Cu2Ga2S3Te (P3m1, No. 156) by r²SCAN+D3(BJ) => cell volume per atom 20.7 Å³/atom
Mo6RhAl (Pm-3, No. 200) by HSE => cell volume per atom 14.9 Å³/atom
Zr2PdNiZn2In2 (P-4m2, No. 115) by BEEF-vdW => cell volume per atom 17.8 Å³/atom
Ca2HgF6 (Immm, No. 71), +2.4% (001) biaxial strain by PET-MAD-S 1.6 (machine-learned potential) => cell volume per atom 14.1 Å³/atom
Ag2Zn3 (R-3m, No. 166) by GGA-PBEsol => cell volume per atom 14.9 Å³/atom
AgAlO2 (Pna21) by PET-OMat-S (machine-learned potential) => cell volume per atom 13.2 Å³/atom [observed: volume 12.73 Å³/atom (diffraction)]
GeSiC (P3m1, No. 156), at a pressure of 6 GPa by GGA-PBEsol => cell volume per atom 13.2 Å³/atom
NaGeO6I (P312, No. 149) by PBEsol+D3(BJ) => cell volume per atom 12.2 Å³/atom
Ge3Ga3Sb3SeS2 (P31m, No. 157) by HSE06+D3(BJ) => cell volume per atom 25.0 Å³/atom
ScAgCuCd (F-43m, No. 216) by r²SCAN => cell volume per atom 17.5 Å³/atom
IrNi4 (I4/m, No. 87) by GGA-PBEsol => cell volume per atom 11.1 Å³/atom
PbSiGe6 (I-4, No. 82), +3% (001) biaxial strain by GGA-PBEsol => cell volume per atom 25.1 Å³/atom